formula & symmetry & case & method & result & experiment \\
\hline
CdHe$_{2}$SnF$_{6}$ & Fm$\bar{3}$m & - & r²SCAN & mass density 4.005 g/cm3; mean nearest-neighbor separation 2.192 Å; lattice parameter a 8.367 Å; average nearest-neighbor distance at the 6-coordinate Sn site 1.969 Å & - \\
CuAu-type PtNi & - & - & r²SCAN & mass density 16.06 g/cm3; mean nearest-neighbor separation 2.620 Å; lattice parameter a 2.709 Å; lattice parameter c 3.574 Å; average nearest-neighbor distance at the 12-coordinate Ni site 2.650 Å & - \\
tetragonal MoO$_{2}$ & - & - & r²SCAN & mass density 6.204 g/cm3; mean nearest-neighbor separation 1.998 Å; lattice parameter a 4.635 Å; lattice parameter c 3.189 Å; average nearest-neighbor distance at the 6-coordinate Mo site 2.029 Å & a = 4.847, c = 2.814 Å (diffraction); MoO2 (P21/c): density 6.47 g/cm³ (given as specific gravity) \\
Cu$_{3}$Ir & P6$_{3}$/mmc & - & r²SCAN & mass density 12.97 g/cm3; mean nearest-neighbor separation 2.575 Å; lattice parameter a 5.190 Å; lattice parameter c 4.201 Å; average nearest-neighbor distance at the 12-coordinate Ir site 2.592 Å & - \\
zinc-blende BeS & - & (110) in-plane biaxial strain of +1.5% & r²SCAN & mass density 2.304 g/cm3; mean nearest-neighbor separation 2.117 Å; shortest S–neighbor distance in the first coordination shell 2.117 Å; largest S–ligand distance in the first coordination shell 2.137 Å; relative change in the (110) interplanar spacing -0.646 % & unstrained BeS (cubic, F-43m): density 2.36 g/cm³ (298 K) \\
YClI$_{2}$ & C2/m & - & HSE06+D3 & mass density 3.724 g/cm3; mean nearest-neighbor separation 2.832 Å; lattice parameter a 7.562 Å; b lattice parameter 12.43 Å; lattice parameter c 7.541 Å; cell angle beta (conventional cell) 107.8 degrees & - \\
Al2PSb & C2/m & - & GGA-PBEsol & mass density 4.449 g/cm3; mean nearest-neighbor separation 2.610 Å; lattice parameter a 6.335 Å; b lattice parameter 3.686 Å; lattice parameter c 6.956 Å; cell angle beta (conventional cell) 108.2 degrees & - \\
SnCaSr & Pnma & - & HSE & mass density 3.869 g/cm3; mean nearest-neighbor separation 3.296 Å; lattice parameter a 8.469 Å; b lattice parameter 5.173 Å; lattice parameter c 9.656 Å; average distance between Sr and its 16 nearest neighbours 3.994 Å & a = 8.421, b = 5.168, c = 9.685 Å (single crystal, single-crystal X-ray diffraction, on the paper's own axes) \\